DFT results

With r2SCAN meta-GGA, we obtain for arsenopyrite-type RhP$_2$ [P2$_1$/c] a ΔE$_f$ of -0.7 eV atom⁻¹. With r2SCAN meta-GGA, we obtain for trigonal CsCu$_3$S$_2$ [P$\bar{3}$m1] a calculated Kane energy E$_P$ of the lowest direct interband transition of 2.64 eV. With r2SCAN meta-GGA, we obtain for tetragonal CsCd$_2$ [P4/nmm] a total magnetic moment per atom of 0.0 Bohr magnetons per atom. With r2SCAN meta-GGA, we obtain for Mn₂TlAsSe [I4mm] a theoretical density of 6.38 g/cm³, an energy above the convex hull of competing phases of -17 meV/atom and an atomisation energy per atom of 3.36 eV atom⁻¹. Calculations on Hf₂ZnB₂ [Cmmm] with r2SCAN meta-GGA yield a theoretical density of 11.34 g/cm³, an energy above the convex hull of competing phases of -8 meV/atom, an atomisation energy per atom of 6.06 eV atom⁻¹ and a density of states at the Fermi level of 0.19 per eV per atom. When WO3 (P21/c) is measured, the volume is 13.22 Å³/atom (diffraction). With r2SCAN+U, we obtain for WO3 [Pm] an average volume per atom of 14 Å^3/atom. With r2SCAN meta-GGA, we obtain for orthorhombic K$_2$CaCdP$_2$ [Ibam] a theoretical density of 2.85 g/cm³, an energy above the convex hull of competing phases of -8 meV/atom and an atomisation energy per atom of 2.68 eV atom⁻¹. With HSE06 hybrid DFT, we obtain for orthorhombic Au$_2$O(SeO$_3$)$_2$ [Pba2] a calculated E$_g$ (direct) of 3.00 eV and a calculated E$_g$^SOC of 3.04 eV. With HSE06 hybrid DFT, we obtain for TaRuAs [F-43m] a calculated band gap E$_g$ of 1.3 eV. With r2SCAN+rVV10, we obtain for rhombohedral Th$_3$N$_4$ [R$\bar{3}$m] a min. optical phonon freq. (Γ point) of 64 cm-1, a highest optical phonon frequency for q → 0 including the nonanalytic term of 633 cm-1 and a mean infrared-active phonon frequency of 206 cm-1. With r2SCAN+D4, we obtain for orthorhombic NbON [Pmmn] a theoretical density of 5.65 g/cm³ and an energy above the convex hull of competing phases of 152 meV/atom. With r2SCAN meta-GGA, we obtain for orthorhombic Pb$_2$GaNbO$_6$ [Cmc2$_1$] a theoretical density of 8.74 g/cm³, an energy above the convex hull of competing phases of 43 meV/atom and an atomisation energy per atom of 5.24 eV atom⁻¹. With r2SCAN meta-GGA, we obtain for LaTaF8 [P422] a total magnetic moment per atom of 0.0 Bohr magnetons per atom. As measured, Li3VO4 (Pmn21) has a highest zone-centre phonon of 884 cm⁻¹ (powder, infrared absorption). With r2SCAN+rVV10, we obtain for beta-Li$_3$VO$_4$ a highest Γ-point phonon frequency without LO–TO splitting of 855 cm-1, a Raman shift of the strongest line from 120 to 400 cm⁻¹ of 377 cm-1, a Raman efficiency of the most intense line between 120 and 400 cm⁻¹ of 21.5 10⁻⁹ per cm and steradian, a total Raman efficiency S$_{tot}$ in the 120–400 cm⁻¹ window without LO lines of 101.0 10⁻⁹ per cm and steradian and an integrated intensity of the strongest Raman peak between 120 and 400 cm⁻¹ relative to the whole spectrum of 6 %. With r2SCAN meta-GGA, we obtain for trigonal Zr$_3$CuAl$_5$ [P$\bar{3}$m1] a spectral bandwidth of optical hyperbolicity of 0.00 eV, a chroma √(a*² + b*²) of 2, a L* value of 78, a CIELAB a* of 0.00, a b* value of 2 and a minimum principal-axis plasma energy ħω_p,min of 2.38 eV. With DFT (PBE), we obtain for rhombohedral ZrBH [R$\bar{3}$m] a ΔE$_f$ of -0.8 eV atom⁻¹.